Computed values

compound	symmetry	theory	result	lab value
Ni2ZnB	C2/m, No. 12	r2SCAN	modulus of rigidity 75 GPa; tensile modulus 199 GPa	-
La2PdPtGe4Si2	P4mm, No. 99	PBEsol	ΔE_f -0.8 eV per atom	-
YScAl2O6	Pmc21, No. 26	PBE	ΔE_f -3.2 eV per atom	-
LaPdO3	R-3c	r2SCAN	calculated energy band gap 0.0 eV	-
VAsO4	Cmcm, No. 63	r2SCAN+U	net magnetization 0.0 μ_B/atom	-
BeN2	P63/m, No. 176	r2SCAN+rVV10	mean atomic volume 9 A^3/atom	-
MgCo2Ni2Ga3	P4/mmm, No. 123	r2SCAN	calculated energy band gap 0.0 eV	-
Al5C3N	R-3m, No. 166	r2SCAN	D_calc 3.02 g/cm³; E_hull (compound itself excluded from the hull) 72 meV per atom; crystal binding energy relative to isolated atoms 5.53 eV per atom; DOS(E_F) 0.042 per eV per atom	Al5C3N (P63mc): density 3.039 g/cm³ (X-ray density, X-ray diffraction)
Sc2FeIr3	P63/mmc, No. 194	r2SCAN	mean atomic volume 16 A^3/atom	-
Sr2BC2N(CN2)	R3m, No. 160	r2SCAN	mean atomic volume 18 A^3/atom	-
Au2AgIn	Pmmn	r2SCAN	mean atomic volume 18 A^3/atom	-
Sr3Mn3Re4O20	R3, No. 146	a learned potential, on a structure that the potential relaxed and DFT didn't	MLIP-relaxed volume (no DFT relaxation) 14.46 A^3/atom; E_f (MLIP energy and geometry, not DFT-relaxed) -2.099 eV per atom; ML-potential decomposition energy (negative if stable, structure relaxed by the potential and not by DFT) 74 meV per atom	-
Ga2Sn5S11	P-3m1, No. 164	r2SCAN	D_calc 4.21 g/cm³; E_hull (compound itself excluded from the hull) 77 meV per atom; crystal binding energy relative to isolated atoms 3.54 eV per atom; DOS(E_F) 0.12 per eV per atom	-
LiV2Cl6	Pnnm, No. 58	r2SCAN	mean atomic volume 20 A^3/atom	-
Ti2HgN	P63/mmc, No. 194	r2SCAN	mean atomic volume 14 A^3/atom	-
TlF	P4/nmm, No. 129	r2SCAN+rVV10	net magnetization 0.0 μ_B/atom	-
Na3Lu2Cl9	P1, No. 1	mBJ	calculated difference between the lowest direct gap and the fundamental band gap in mBJ 0.06 eV	-
Mo2Cl7	Cmm2	r2SCAN+U+rVV10	net magnetization 0.0 μ_B/atom	-
La2MgTiO6	R-3, No. 148	r2SCAN	D_calc 6.10 g/cm³; E_hull (compound itself excluded from the hull) 6 meV per atom; crystal binding energy relative to isolated atoms 6.69 eV per atom	-
cubic perovskite CsCaCl3	Pm-3m, No. 221	an optimally tuned hybrid with spin-orbit coupling	calculated energy band gap 9.0 eV	-
KAl2PS6	I422, No. 97	r2SCAN	modulus of rigidity 10 GPa; tensile modulus 23 GPa	-
LaFe2P2	I4/mmm	r2SCAN	max. atomic moment 2.34 μB; μ_0M 0.00 T; spin polarization ratio at the Fermi energy (absolute value) 0.0 %; energetic preference for ferromagnetism over the lowest-lying alternative ordering -107 meV per magnetic atom	-
LiNbB2H	Pmmn, No. 59	r2SCAN	D_calc 4.25 g/cm³; E_hull (compound itself excluded from the hull) 200 meV per atom; crystal binding energy relative to isolated atoms 4.99 eV per atom; DOS(E_F) 0.17 per eV per atom	-
Na4TaO4Cl	C2/m, No. 12	PBE	mean atomic volume 15 A^3/atom	-
ThMgAl	I4/mmm	r2SCAN	mean atomic volume 25 A^3/atom	-
Tl2ZrS3	P21/m, No. 11	PBE	mean atomic volume 27 A^3/atom	volume 25.30 Å³/atom (293 K, diffraction)
BiOCl	P4/ncc	r2SCAN	ΔE_f -1.4 eV per atom	BiOCl (P4/nmm): formation enthalpy -371 kJ/mol (298 K)
L12 ZrIr3	-	r2SCAN	net magnetization 0.0 μ_B/atom	-
KLaTeS	R-3m, No. 166	r2SCAN+rVV10	ΔE_f -1.9 eV per atom	-
KNdTe4	P4/nbm	PBE	mean atomic volume 36 A^3/atom	volume 34.78 Å³/atom (diffraction)
CsCo2F7	Pmc21, No. 26	r2SCAN+U fit to orders	magnon bandwidth from energy mapping 70 meV; Weiss constant from a fit to ordered spin states -563 K; magnon speed from a fit to the energies of magnetic configurations 25.2 km s⁻¹; mean-field Néel temperature T_N from energy mapping 543 K	-
Cd5Ni2O8	Immm, No. 71	r2SCAN	D_calc 7.14 g/cm³; E_hull (compound itself excluded from the hull) 64 meV per atom; crystal binding energy relative to isolated atoms 3.63 eV per atom	-